Computed values

- Zr6CO5 (P4/mmm): HISS electronic DOS in a window of about ±0.4 eV centered on the Fermi energy 0.253 states/eV per atom
- rhombohedral FeLuO3 (R-3c): r²SCAN electronic DOS in a window of about ±0.4 eV centered on the Fermi energy 0.145 states/eV per atom, near-EF spin polarization -20.70 %, maximum spin magnetic moment on a single atom 4.073 μ_B; vs expt.: FeLuO3 (P63cm): ordered moment 2.84 μB (for Fe, 6 K, neutron diffraction)
- cubic InMgZn (F-43m): r2SCAN+D4 electronic DOS in a window of about ±0.4 eV centered on the Fermi energy 0.332 states/eV per atom
- tetragonal AgCa8Cu3 (P422): HSE (remark: doubtful) electronic DOS in a window of about ±0.4 eV centered on the Fermi energy 0.632 states/eV per atom
- tetragonal IrO4Ru (P-42_1m), m/n superlattice, m = 2, n = 2: r²SCAN electronic DOS in a window of about ±0.4 eV centered on the Fermi energy 0.450 states/eV per atom
- tetragonal IrPt2Ti (P4/mmm): HSE electronic DOS in a window of about ±0.4 eV centered on the Fermi energy 0.412 states/eV per atom
- AsP (P-3m1): DFT-LDA (remark: doubtful: it relaxed to a cell whose proportions differ from the given one's by over 8%) electronic DOS in a window of about ±0.4 eV centered on the Fermi energy 0.180 states/eV per atom
- hexagonal Al2Co3La (P6/mmm): WC electronic DOS in a window of about ±0.4 eV centered on the Fermi energy 1.114 states/eV per atom, near-EF spin polarization -23.11 %, maximum spin magnetic moment on a single atom 0.252 μ_B